First-principles data

We ran PBEsol on tetragonal Y2OsPt3Si4 (#115) (-2.4% isotropic strain within the (001) plane) and found that its volume is 16.3 Å³ per atom.
We ran HSE06 on monoclinic Cd2InSn (#11) and found that its volume is 25.2 Å³ per atom.
We ran SevenNet-l3i5 (machine-learned potential) on monoclinic Hf4Ni3Au (#6) and found that its volume is 17.3 Å³ per atom.
We ran LDA on orthorhombic ZrFe5B2 (#71) (FM) and found that its volume is 10.3 Å³ per atom.
When AlTeS (P21/c) is calculated with PET-OMat-S (machine-learned potential), the volume is 23.9 Å³ per atom.
When orthorhombic KAlO2 (-0.8% isotropic strain within the (001) plane) is calculated with MACE-MPA-0+D3(BJ) (machine-learned potential), the volume is 14.3 Å³ per atom. When unstrained KAlO2 (Pbca) is measured, the volume is 14.35 Å³/atom (300 K, diffraction).
We ran PBEsol on tetragonal Ba2FePtN (#123) (at p = 4 GPa) and found that its volume is 21.2 Å³ per atom.
We ran PET-MAD-S 1.6+D3(BJ) (machine-learned potential) on rhombohedral SrBi2O4 (#166) and found that its volume is 19.2 Å³ per atom.